TiMoN2 (P-3m1)
functional: DFT (LDA)
volume: 9 Å³/atom

TiZr$_2$O$_6$ (I4/mmm, #139)
functional: SevenNet-0 (machine-learned potential)
volume: 11 Å³/atom

BaSnZr$_2$O$_6$ (Pmm2, #25)
functional: DFT (PBEsol)
volume: 15 Å³/atom

Rb$_2$KCrF$_6$ (Fm$\bar{3}$m, #225)
functional: MACE-MPA-0+D3(BJ) (machine-learned potential)
volume: 18 Å³/atom
lab value: volume = 17.14 Å³/atom (diffraction)

WTi2VO8 (Pmmm), -0.5% uniaxial strain along [100]
functional: PW91
volume: 11 Å³/atom

FeCoF$_4$ (Cmmm, #65)
functional: revPBE
volume: 13 Å³/atom

BaCaMn$_2$Bi$_4$ (P4mm, #99), (100) biaxial strain, ε = +2%
functional: DFT (PBEsol)
remark: not the ground state
volume: 29 Å³/atom

KCdI$_2$Br (P4/mmm, #123)
functional: DFT (PBEsol)
volume: 37 Å³/atom

TaWCrC (P$\bar{3}$m1, #164), P$\bar{3}$m1-type order, 17% pairs of dissimilar atoms
functional: DFT (LDA)
volume: 13 Å³/atom

Mn3SeO6 (R3)
functional: MACE-MPA-0 (machine-learned potential)
volume: 12 Å³/atom

Sr$_3$GeS (P3m1, #156)
functional: SevenNet-l3i5 (machine-learned potential)
volume: 34 Å³/atom

NiO (Fm$\bar{3}$m, #225)
functional: DFT (PBE)
remark: not the ground state
volume: 9 Å³/atom
lab value: volume = 9.12 Å³/atom (diffraction)

Hf$_3$TiNb$_2$N$_6$ (P$\bar{3}$m1, #164), (0001) biaxial strain, ε = +1.5%
functional: PET-OMat-S (machine-learned potential)
volume: 11 Å³/atom

Cd$_2$HgS$_3$ (P3m1, #156), (0001) biaxial strain, ε = -1%
functional: DFT (PBEsol)
volume: 25 Å³/atom

NaNbO$_3$ (Amm2, #38), -2% [010] uniaxial strain
functional: PET-OMat-S (machine-learned potential)
volume: 13 Å³/atom
lab value: unstrained NaNbO3 (Pbcm): volume = 11.88 Å³/atom (diffraction)

V$_6$CoCu (P$\bar{6}$m2, #187)
functional: DFT (PBE)
volume: 13 Å³/atom

Ni$_4$Al$_2$BiSb (Pm, #6), -0.5% [001] uniaxial strain
functional: AM05
volume: 15 Å³/atom

SnWO$_5$ (Pc, #7)
functional: PET-MAD-S 1.6 (machine-learned potential)
volume: 14 Å³/atom

orthorhombic perovskite KNbO$_3$
functional: MACE-MPA-0 (machine-learned potential)
volume: 14 Å³/atom
lab value: volume = 12.94 Å³/atom (diffraction)

Hf2TiVO8 (Pm), +0.75% biaxial strain in the (010) plane
functional: DFT (PBEsol)
volume: 18 Å³/atom

BiFeO$_3$ (R3m, #160)
functional: MACE-MPA-0 (machine-learned potential)
volume: 14 Å³/atom
lab value: BiFeO3 (R3c): volume = 12.47 Å³/atom (295 K, diffraction)

LuInO$_3$ (P6$_3$/mmc, #194)
functional: DFT (PBE)
volume: 14 Å³/atom

kesterite-type Cu$_2$ZnSnS$_4$, (001) biaxial strain, ε = +2%
functional: PET-OMat-S (machine-learned potential)
volume: 21 Å³/atom
lab value: unstrained Cu2ZnSnS4 (I-4): volume = 20.02 Å³/atom (293 K, diffraction)

β1-NiZn
functional: DFT (r2SCAN)
volume: 12 Å³/atom
lab value: volume = 12.19 Å³/atom (diffraction)